{"compound": "ScNa2Te2F", "space_group": "Cmmm, orthorhombic", "method": "PBE", "lattice constant a [Å]": 8.262, "lattice constant b [Å]": 8.621, "lattice constant c [Å]": 4.383, "density [g/cm³]": 3.884, "mean distance to the nearest neighbour [Å]": 2.613}
{"compound": "Zn3CdS4", "space_group": "P3m1, trigonal", "method": "PBEsol", "lattice constant a [Å]": 3.855, "lattice constant c [Å]": 25.46, "density [g/cm³]": 4.427, "mean distance to the nearest neighbour [Å]": 2.338}
{"compound": "In4Se3S", "space_group": "P3m1, trigonal", "method": "PBE+D3(BJ)", "lattice constant a [Å]": 3.997, "lattice constant c [Å]": 16.48, "density [g/cm³]": 5.303, "mean distance to the nearest neighbour [Å]": 2.630}
{"compound": "W2InAgO8", "space_group": "P2/c, monoclinic", "system": "-0.8% biaxial strain in the (001) plane", "method": "r²SCAN", "lattice constant a [Å]": 10.18, "lattice constant b [Å]": 5.798, "lattice constant c [Å]": 5.093, "density [g/cm³]": 7.938, "mean distance to the nearest neighbour [Å]": 1.907, "shortest distance from W to its first shell of neighbours [Å]": 1.744, "experiment": "W2InAgO8 (P2/c): a = 10.44, b = 5.87, c = 5.07 Å (crystal structure determination, on the paper's own axes)"}